First-principles data

| formula | symmetry | system | functional | result | expt. |
|---|---|---|---|---|---|
| tantalum niobium nitride (TaNb₅N₆) | P6̄2m | - | r2SCAN+D3(BJ) | DOS near E_F (about ±0.4 eV) 0.187 states/eV per atom | - |
| Sr-Mg-Zn-Ga compound SrMgZnGa₂ | I4̄m2 | - | HISS | DOS near E_F (about ±0.2 eV) 0.347 states/eV per atom | - |
| LiCu3 | Pm-3m | - | PBEsol+SOC | DOS near E_F (about ±0.4 eV) 0.302 states/eV per atom | - |
| Ta-Rh-Au compound Ta₄Rh₃Au | I4/mmm | - | GGA-PBEsol | DOS near E_F (about ±0.4 eV) 0.740 states/eV per atom; Voigt–Reuss–Hill shear modulus 95.78 GPa; VRH-averaged elastic modulus E 255.0 GPa; highest Γ-point phonon frequency of the simulation cell 224.4 cm^-1; ΔE_mix vs. P4/mmm TaRh and P4/mmm TaAu 5.354 meV/atom; Poisson's ratio from the Hill-averaged bulk and shear moduli 0.331 | - |
| spinel ZnGa2O4 | Fd-3m | - | PET-MAD-S 1.6 (machine-learned potential) | κ_l,avg (300 K) 21.15 W/mK; directionally averaged lattice thermal conductivity at 300 K without isotope scattering 21.54 W/mK | thermal conductivity 19.46 W/(m K) (polycrystal, 295 K) |
| Ta-Ir-Rh-Zn compound TaIrRhZn | I4̄m2 | - | LAK | DOS near E_F (about ±0.2 eV) 0.261 states/eV per atom; mean carrier speed at the Fermi energy 7.516 10⁵ m/s | - |
| ZnGeN2 | I-42d | - | GGA-PBEsol | E_f -0.33 eV per atom | - |
| sodium lithium indium telluride (NaLiIn₂Te₄) | I4̄ | [001], [100] shear strain component = +1.5% | GGA-PBEsol | lowest zone-centre optic mode frequency (negative when imaginary) 30.44 cm^-1; direction-averaged optical dielectric constant 6.807; n_avg (long-wavelength limit, mean over directions) 2.609 | - |